First-principles data

hcp aluminum, +4.5% shear deformation between [1-100] and [11-20] by EAM (force field) (remark: without LO-TO splitting) -> highest Γ-point phonon frequency 290 cm^-1
ZrSiC2 [R3m] by DFT-PBEsol (remark: without LO-TO splitting) -> highest Γ-point phonon frequency 764 cm^-1
GeSiN2O [Cm], -2.25% biaxial strain in the (100) plane by DFT-PBEsol (remark: without LO-TO splitting) -> highest Γ-point phonon frequency 972 cm^-1
LaBi2AlO6 [R3] by MACE-MPA-0 (machine-learned potential) (remark: without LO-TO splitting) -> highest Γ-point phonon frequency 599 cm^-1
rhombohedral Cd7S2Se5 [No. 166] by MACE-MPA-0 (machine-learned potential) (remark: without LO-TO splitting) -> highest Γ-point phonon frequency 220 cm^-1
2H-CuAlO2 [P63/mmc], -3.6% biaxial strain in the (0001) plane by rigid-ion Morse (force field) (remark: without LO-TO splitting) -> highest Γ-point phonon frequency 1015 cm^-1 [lab value: unstrained CuAlO2 (delafossite, R-3m): highest zone-centre phonon 767 cm⁻¹ (powder, Raman spectroscopy)]
trigonal GaAl2As3 [No. 156] by DFT-PBEsol (remark: without LO-TO splitting) -> highest Γ-point phonon frequency 369 cm^-1
hexagonal NaYPd10 [No. 191] by SevenNet-l3i5 (machine-learned potential) (remark: without LO-TO splitting) -> highest Γ-point phonon frequency 256 cm^-1
monoclinic Ge3Si [No. 12] by DFT-PBE (remark: without LO-TO splitting) -> highest Γ-point phonon frequency 436 cm^-1
high-pressure rhombohedral KO3Cl by DFT-PBEsol (remark: without LO-TO splitting) -> highest Γ-point phonon frequency 898 cm^-1 [lab value: KO3Cl (P21/m): highest zone-centre phonon 982 cm⁻¹ (Raman)]
L10 CoPt [P4/mmm] by DFT-PBE (remark: without LO-TO splitting) -> highest Γ-point phonon frequency 207 cm^-1
zinc-blende AlAs [F-43m], +2.25% biaxial strain in the (001) plane by DFT-PBEsol (remark: without LO-TO splitting) -> highest Γ-point phonon frequency 345 cm^-1 [lab value: unstrained AlAs (zinc blende, F-43m): highest zone-centre phonon 363 cm⁻¹ (Raman)]
monoclinic ZrNb5C6 [No. 12] by MACE-MPA-0 (machine-learned potential) (remark: without LO-TO splitting) -> highest Γ-point phonon frequency 638 cm^-1
ZrWO4F2 [Pmmm] by PET-OMAD-S (machine-learned potential) (remark: without LO-TO splitting) -> highest Γ-point phonon frequency 943 cm^-1
W2GeSi3 [Cmmm] by DFT-PBEsol (remark: without LO-TO splitting) -> highest Γ-point phonon frequency 438 cm^-1
germanium telluride (GeTe), atomically thin sheet by DFT-PBEsol (remark: without LO-TO splitting) -> highest Γ-point phonon frequency 196 cm^-1
rhombohedral GaAlNP [No. 160], external pressure of 5 GPa by PET-OMat-S (machine-learned potential) (remark: without LO-TO splitting) -> highest Γ-point phonon frequency 538 cm^-1
CoCl2, sheet, +2.4% biaxial strain in its plane by DFT-PBE (remark: without LO-TO splitting) -> highest Γ-point phonon frequency 229 cm^-1
wurtzite magnesium oxide [No. 186] by SCAN (remark: without LO-TO splitting) -> highest Γ-point phonon frequency 547 cm^-1 [lab value: MgO (rocksalt, Fm-3m): highest zone-centre phonon 401 cm⁻¹ (powder, IR absorption)]
rhombohedral InBPSb [No. 160] by DFT-r2SCAN (remark: without LO-TO splitting) -> highest Γ-point phonon frequency 681 cm^-1
Ni2PCl [P-4m2] by PET-OMat-S (machine-learned potential) (remark: without LO-TO splitting) -> highest Γ-point phonon frequency 479 cm^-1
hexagonal WC [P-6m2], -0.5% biaxial strain in the (0001) plane by PET-OMat-S (machine-learned potential) (remark: without LO-TO splitting) -> highest Γ-point phonon frequency 619 cm^-1
cubic Ta6AuCu [No. 200] by SevenNet-l3i5 (machine-learned potential) (remark: without LO-TO splitting) -> highest Γ-point phonon frequency 195 cm^-1
SnSi4C5 [P3m1] by PET-MAD-S 1.6 (machine-learned potential) (remark: without LO-TO splitting) -> highest Γ-point phonon frequency 935 cm^-1